Computed values

PET-OMat-S (machine-learned potential) run on LaAuSn [No. 186], -2% (0001) biaxial strain (remark: without LO-TO splitting) finished: highest zone-center phonon frequency = 158 cm⁻¹
DFT (PBEsol) run on K4CdP2 [R-3m] (remark: without LO-TO splitting) finished: highest zone-center phonon frequency = 344 cm⁻¹ [experiment: highest zone-centre phonon = 355 cm⁻¹ (powder, far-infrared absorption)]